[DFT (r2SCAN)] YNiP (I41md): volume per atom = 16.8 A^3/atom
[DFT (r2SCAN)] Zr6FePb2 (P-62m): mass per unit volume = 8.48 g/cm³, signed distance to the hull of all other phases (positive above) = 12 meV per atom, E_coh = 5.18 eV/atom, electronic DOS g(EF) = 0.94 per eV per atom
[Boltzmann equation in PET-MAD, on a structure that the potential relaxed and DFT didn't] chalcopyrite CuGaTe₂ (I-42d, No. 122), temperature: 300: MLIP-BTE ⟨κ_lat⟩ at 300 K = 12.20 W/m·K, largest eigenvalue of the κl tensor at 300 K (MLIP + BTE) = 12.22 W/m·K, κL along the lowest-κ direction at 300 K (MLIP, BTE) = 12.18 W/m·K, max-to-min anisotropy ratio of the phonon thermal conductivity at 300 K from BTE calculations with a machine-learned force field = 1.00, mean lattice contribution to the thermal conductivity at 300 K with all elements monoisotopic (Boltzmann equation, machine-learnt potential) = 12.47 W/m·K, avg. phonon linewidth/frequency (300 K, BTE, ML potential) = 1.0 % [expt.: thermal conductivity 6.7 W/(m K) (300 K, less the electrons' part, lattice part)]
[PBEsol with the coupling to phonons] SrAu₄Cd₂ (I4/mmm, No. 139): linear specific heat coefficient = 5.98 mJ/(mol K²)
[DFT (r2SCAN)] Lu5Y2Pd4Ag2 (I4/mmm): theoretical band gap = 0.00 eV
[DFT (r2SCAN)] Na₅PrW₄O₁₆ (I4₁/a, No. 88), NSP calculation: mass per unit volume = 5.54 g/cm³
[r2SCAN+rVV10] CsRbCd₂F₆ (P4/mmm, No. 123): mass per unit volume = 5.36 g/cm³, signed distance to the hull of all other phases (positive above) = -1 meV per atom, E_coh = 3.72 eV/atom
[r2SCAN+rVV10] Sr(IO₃)₂ (Fdd2, No. 43): mass per unit volume = 4.83 g/cm³, signed distance to the hull of all other phases (positive above) = 32 meV per atom, E_coh = 3.61 eV/atom [expt.: Sr(IO3)2 (P-1): density 5.045 g/cm³ (288 K)]
[DFT (r2SCAN)] KSb(PO₄)₂ (R-3, No. 148): theoretical band gap = 4.07 eV
[hybrid DFT (HSE06)] LiHg₂TaF₈ (P-1, No. 2): theoretical band gap = 4.66 eV
[PBEsol, fully quasi-harmonic] zinc-blende RuC: fully quasi-harmonic average linear thermal expansivity at 300 K using the PBEsol functional = 2.1 ppm/K
[DFT (r2SCAN)] SrMg₂In₂N₄ (Cm, No. 8): theoretical band gap = 1.11 eV
[DFT (r2SCAN)] MgSiSb₂ (I-42d, No. 122): mass per unit volume = 4.07 g/cm³, signed distance to the hull of all other phases (positive above) = 95 meV per atom, E_coh = 2.99 eV/atom
[RPBE] NiCu₅Al₆ (P-3m1, No. 164), compare: mixture: volume calculated with the RPBE functional = 13.45 A^3/atom, RPBE enthalpy of formation ΔHf at 0 K = -0.240 eV/atom
[DFT (r2SCAN)] BeSiN₂ (P-4m2, No. 115): total magnetic moment per atom = 0.00 Bohr magnetons per atom
[DFT (r2SCAN)] Rb₂U₂O₇ (P2₁/c, No. 14): mass per unit volume = 6.41 g/cm³, signed distance to the hull of all other phases (positive above) = 12 meV per atom, E_coh = 5.99 eV/atom